DFT results

We ran PET-OMat-S+D3(BJ) (machine-learned potential) on ζ-Nb2O5 (uniaxial strain ε = -1.6% along [010]) and found that its V/N is 12.3 A^3/atom. As measured, unstrained Nb2O5 (C2/c) has a volume of 11.91 Å³/atom (diffraction).
When the barium strontium copper oxide BaSrCu2O4 [Amm2] (uniaxial strain ε = +0.8% along [100]) is calculated with MACE-MPA-0 (machine-learned potential), the V/N is 16.0 A^3/atom.
When GeSi2N4 [Pm] is calculated with DFT-PBEsol, the V/N is 11.1 A^3/atom.
When the tantalum carbide TaC [F-43m] is calculated with PET-OMat-S (machine-learned potential), the V/N is 14.1 A^3/atom. In the lab, TaC (Fm-3m) shows a volume of 11.04 Å³/atom (diffraction).
We ran DFT (LDA) on Pb2CdS2Se [P3m1] and found that its V/N is 23.6 A^3/atom.
When NaLiAs2Se4 [Cm] (uniaxial strain ε = -1% along [010]) is calculated with DFT-PBEsol, the V/N is 22.2 A^3/atom.
When SnCSi2O8 [C2] is calculated with MACE-MPA-0 (machine-learned potential), the V/N is 12.6 A^3/atom.
We ran SevenNet-0 (machine-learned potential) on PtNi3Ge2Si2 [Pm] (uniaxial strain ε = +1% along [010]) and found that its V/N is 13.7 A^3/atom.
When LiBiF4 [R-3m] is calculated with DFT (LDA), the V/N is 12.8 A^3/atom. In the lab, LiBiF4 (I41/a) shows a volume of 13.25 Å³/atom (diffraction).
We ran CHGNet 0.3.0 (machine-learned potential) on beta-TaNO and found that its V/N is 11.0 A^3/atom. Experimentally, it has a volume of 10.66 Å³/atom (diffraction).
We ran DFT-PBEsol on the manganese aluminum boride Mn2AlB [Pmn21] and found that its V/N is 10.8 A^3/atom.
When Ta2Nb4AsP5 [Imm2] (-0.75% biaxial strain in the (001) plane) is calculated with PET-OMAD-S (machine-learned potential), the V/N is 15.7 A^3/atom.
We ran PW91 on Pb3Se2Te [P-3m1] ((0001) biaxial strain, ε = -1.5%) and found that its V/N is 31.2 A^3/atom.
When the La-Mn-Li compound LaMn2Li3 [P6/mmm] (uniaxial strain ε = -1.2% along [1-100]) is calculated with DFT-PBEsol, the V/N is 18.7 A^3/atom.
When alpha-Ta is calculated with DFT (r2SCAN), the V/N is 18.0 A^3/atom. In the lab, it shows a volume of 18.06 Å³/atom (diffraction).
We ran DFT-PBEsol on Li2BiAsF12 [P-1] and found that its V/N is 12.7 A^3/atom.
We ran PET-OMat-S (machine-learned potential) on the aluminum indium gallium antimonide AlInGa2Sb4 [P222] and found that its V/N is 25.2 A^3/atom.
When the Mn-Co-Ni compound MnCoNi6 [P4/mmm] is calculated with DFT-PBEsol, the V/N is 10.6 A^3/atom.
When TaWS3Se [P3m1] (-1% biaxial strain in the (0001) plane) is calculated with PBE+D3(BJ), the V/N is 18.4 A^3/atom.
We ran DFT-PBEsol on the niobium molybdenum nitride NbMoN2 [P-3m1] and found that its V/N is 10.2 A^3/atom.
When the sodium silver chloride NaAgCl2 [P4/mmm] ((110) biaxial strain, ε = +0.8%) is calculated with DFT-PBEsol, the V/N is 21.0 A^3/atom.
When TiTa2N3 [I4/mmm] is calculated with PET-MAD-S 1.6 (machine-learned potential), the V/N is 10.4 A^3/atom.
When Ta2O5 [C2/m] (-1.5% biaxial strain in the (001) plane) is calculated with DFT (LDA), the V/N is 13.0 A^3/atom. Measurements on unstrained Ta2O5 (Pmmm) find a volume of 12.73 Å³/atom (diffraction).
We ran DFT-PBE on Sc2GeSnO6 [R3] and found that its V/N is 12.8 A^3/atom.